HSE06 hybrid DFT run on rhombohedral ordered Mg₀.₄Cd₀.₆Te (R3m), (112̄0)-oriented surface, 9.2 Å film finished: calculated E_g^dir = 2.561 eV; vs experimental value: Mg0.4Cd0.6Te (alloy, F-43m): band gap = 2.35 eV (film, 5 K)
HSE06 hybrid DFT run on ScZrTaO6 (P42nm) finished: calculated E_g^dir = 5.118 eV